DFT results

Compound  Symmetry  Method  Volume per atom [Å3/atom]  experiment
Cs2NaTa(O2)4  I-42m  r2SCAN meta-GGA  17.0  -
Pb(SCN)2  C2/m  r2SCAN+rVV10  19.4  Pb(SCN)2 (C2/c): volume = 18.62 Å³/atom (diffraction)
In2Se2S  Cc, #9  r2SCAN+rVV10  28.1  -
BiInLi  F-43m, #216  r2SCAN meta-GGA  24.9  -
wurtsalt ZrZnN2  P3m1, #156  r2SCAN+D4  12.2  -
SbTeI (antimony telluride iodide)  C2/m, #12  rev-vdW-DF2  35.5  volume = 34.63 Å³/atom (diffraction)
AuTi3O  Pm-3m, #221  r2SCAN meta-GGA  13.9  -
NaBP2O7  P2/c  r2SCAN+rVV10  13.5  -